Within rSCAN, CoCuAl$_2$ (space group P$\bar{6}$m2) is found to have a V/N of 12.7 A^3/atom.
SnGe$_2$O$_6$ (space group C2) was studied in MACE-MPA-0 (machine-learned potential), where its bulk modulus B equals 26 GPa.
Within MACE-MPA-0 (machine-learned potential), Ge3Si3N8 (space group Pm) (-0.5% uniaxial strain along [001]) is found to have an energy relative to the unstrained structure of 0.224 meV/atom and a uniaxial stress (tension positive) of -1.240 GPa.
RbBr (space group Pm$\bar{3}$m) (-1% (001) biaxial strain) was studied in PBEsol+D3(BJ), where its V/N equals 31.1 A^3/atom. As measured, unstrained RbBr (Fm-3m) has a volume of 40.65 Å³/atom (diffraction).
Within LDA, Cu$_3$PdN (space group Pm$\bar{3}$m) is found to have a mean density of states in a window of roughly ±0.2 eV centred on E$_F$ of 0.091 states/eV per atom.
Ga$_3$BIn (space group Pm$\bar{3}$m) was studied in MACE-MPA-0 (machine-learned potential), where its enthalpy of formation equals 0.32 eV atom⁻¹.
Ta$_3$Nb$_2$C$_5$ (space group C2/m) was studied in LDA, where its V/N equals 10.8 A^3/atom.
Within r2SCAN, WC-type NbN (space group P-6m2) (-3% biaxial strain in the (0001) plane) is found to have a V/N of 10.3 A^3/atom. In experiments on unstrained NbN (P-6m2), the volume is 10.44 Å³/atom (diffraction).
Within PET-OMAD-S (machine-learned potential), Ba3ZrTi2O9 (space group P4/mmm) (-3.6% biaxial strain in the (001) plane) is found to have a V/N of 12.6 A^3/atom.
ScInN$_2$ (space group P3m1) (+0.75% (0001) biaxial strain) was studied in GW (G₀W₀@PBE), where its computed direct gap E$_g$,dir equals 2.117 eV.
Zr$_2$TiS$_6$ (space group P$\bar{3}$m1) was studied in PBE, where its density equals 4.205 g/cc, its average distance from each atom to its closest neighbor equals 2.527 Å, its a equals 4.673 Å, its lattice parameter c equals 8.827 Å and its mean first-shell distance at the S site equals 2.898 Å.
La2MnAlO6 (space group R-3) was studied in PBE, where its V/N equals 11.7 A^3/atom.